Task: estimate the PBE result for hexagonal-diamond Ge (P63/mmc).
Answer: lowest optical phonon at the zone centre (negative if imaginary) 53.17 cm⁻¹

Q: What does PET-OMAD-S (machine-learned potential) give for Li6PBi (P-6m2) ((0001) biaxial strain, ε_∥ = +1.5%, ε_⊥ = 0) (remark: without LO-TO splitting)?
A: The highest zone-center phonon frequency is 476 cm-1.

Task: estimate the SevenNet-l3i5 (machine-learned potential) result for HfSiO4 (I-4m2).
Answer: lowest optical phonon at the zone centre (negative if imaginary) 101.6 cm⁻¹

Task: estimate the PBE result for tetragonal BaFe2As2 (I4/mmm) (+1% uniaxial strain along [110]) (remark: doubtful).
Answer: density of states within about 0.2 eV of the Fermi level 0.626 states/eV per atom, energy relative to the unstrained cell 0.698 meV/atom and uniaxial stress, positive in tension 1.224 GPa

Q: What does MACE-MPA-0 (machine-learned potential) give for AgIn (P-6m2) ((11-20)-plane biaxial strain: -1%)?
A: The energy relative to the unstrained cell is 0.824 meV/atom and the mean in-plane stress, positive in tension is -0.619 GPa.

Task: estimate the LDA result for a freestanding sheet of Ga3Se2S.
Answer: computed smallest direct gap 2.089 eV

Q: What does r2SCAN+D3(BJ) give for CdSn3O4 (Pmm2) (at 6 GPa)?
A: The longest distance from Cd to its first shell of neighbours is 2.316 Å and the change in volume is -9.776 %.

Q: What does r²SCAN give for Ti2TaNbRu4 (P4/mmm) (+2.4% biaxial strain in the (001) plane)?
A: The density of states within about 0.2 eV of the Fermi level is 0.763 states/eV per atom.

Q: What does PBE give for Sn2Si4C3Ge3 (P3m1) (remark: doubtful: it includes the strain energy of another functional's geometry)?
A: The formation energy is 0.4 eV/atom.

Task: estimate the PBEsol result for Pb2CoSe2Te (P3m1).
Answer: volume 24 Å³/atom

Task: estimate the revTPSS result for GeSiO4 (Cc) ((100)-plane biaxial strain: +2%).
Answer: computed smallest direct gap 4.433 eV

Q: What does PBEsol give for B11 TiCu (at 1.5 GPa)?
A: The density of states within about 0.2 eV of the Fermi level is 0.595 states/eV per atom and the mean Fermi velocity is 3.974 10⁵ m/s.

Task: estimate the PBEsol result for MgSnN2 (P3m1) (in the MgGeN2 lattice).
Answer: computed smallest direct gap 0.254 eV
Experimentally, unstrained MgSnN2 (alloy, Fm-3m) has a band gap of 2.3 eV.

Q: What does r²SCAN give for Nb3Co2Ni2Si5 (Pmm2)?
A: The density of states within about 0.4 eV of the Fermi level is 0.359 states/eV per atom.

Task: estimate the PBE result for WMoTe4 (Pmmn) (remark: doubtful).
Answer: hole mass (harmonic mean over directions) 1.429 m_e

Q: What does r²SCAN give for Hf3Zr5N8 (P-6m2) (+0.75% uniaxial strain along [0001])?
A: The lattice constant a is 3.162 Å, the lattice constant c is 22.01 Å, the density is 9.614 g/cm³, the mean distance to the nearest neighbour is 2.278 Å, the shortest distance from Hf to its first shell of neighbours is 2.264 Å and the longest distance from Hf to its first shell of neighbours is 2.269 Å.